Computed values

HSE06 run on chalcopyrite CdGeAs2 [I-42d], at 2 GPa finished: calculated bandgap energy = 0.7 eV [observed: CdGeAs2 (I-42d) at ambient pressure: band gap = 0.53 eV]
HISS run on MgVN2 [R-3m], ferromagnetic (11-20) planes stacked antiferromagnetically (remark: doubtful: the run may have ended in a false, metastable or unconverged electronic or spin state) finished: calculated bandgap energy = 1.2 eV
HSE06 run on Au2SnBi [P-6m2], P-6m2 ordered phase, 50% dissimilar pairs finished: calculated bandgap energy = 0.0 eV
HSE06 run on wurtz-stannite Cu2ZnSiS4, +3% uniaxial strain parallel to [010] finished: calculated bandgap energy = 2.7 eV [observed: unstrained Cu2ZnSiS4 (orthorhombic, wurtzite-derived, Pmn21): band gap = 3.04 eV]
PBEsol run on Pt8Li [I4/mmm], with the lattice vectors of Pt8Cu finished: calculated bandgap energy = 0.0 eV
r²SCAN run on Mg5PdIn [P4/mmm] finished: calculated bandgap energy = 0.0 eV
PBE0 run on Cu4AlGa2BS8 [C2], biaxial ε∥ = -1.5%, (001) plane finished: calculated bandgap energy = 3.5 eV
r²SCAN-L run on wurtz-kesterite Ag2ZnSiS4 finished: calculated bandgap energy = 2.0 eV [observed: optical gap = 3.28 eV (at an unstated temperature, by diffuse reflectance spectroscopy)]
HSE03 run on Pt4In [Imma] finished: calculated bandgap energy = 0.0 eV
r²SCAN+rVV10 run on Ta2V4FeIr [Pm] finished: calculated bandgap energy = 0.0 eV
PBEsol run on Cu2CdSiTe4 [Fmm2] finished: calculated bandgap energy = 0.4 eV
GW (G0W0 from HSE06) run on In2Ga3AlAs6 [C222], biaxial ε∥ = +3%, (001) plane finished: calculated bandgap energy = 0.9 eV
TM run on MgGa2SnN4 [Pmm2], with the lattice vectors of MgSc2SnN4 (remark: doubtful: the gap is so narrow that the bands may be crossed or inverted) finished: calculated bandgap energy = 0.1 eV
AM05 run on AsTe [Fm-3m] finished: calculated bandgap energy = 0.0 eV
revM11 run on Cu4ZrSnTe6 [Cm] finished: calculated bandgap energy = 4.5 eV
PBEsol run on Au2CuSn [Fm-3m], at 6 GPa finished: calculated bandgap energy = 0.0 eV
r²SCAN run on Ba2MnP2O8 [C2/m], biaxial ε∥ = -1.6%, (001) plane finished: calculated bandgap energy = 1.6 eV
B1WC run on ordered Sn0.5Si0.5N [Ima2], at 10 GPa finished: calculated bandgap energy = 0.9 eV
HSE06 run on Re2GaC [P6_3/mmc] finished: calculated bandgap energy = 0.0 eV
AM05 run on CoIn2 [Fddd], -0.75% uniaxial strain parallel to [001] finished: calculated bandgap energy = 0.0 eV
HSE06 run on Zr12Cu3Ni [I4/mmm] finished: calculated bandgap energy = 0.0 eV
HSE06 run on Sc3CuPt [P2/m] finished: calculated bandgap energy = 0.0 eV
LDA run on GeSi7 [Cm], -0.8% biaxial strain in the (010) plane finished: calculated bandgap energy = 0.4 eV
r²SCANh run on Pb2Zn4SSe5 [Cm] finished: calculated bandgap energy = 2.1 eV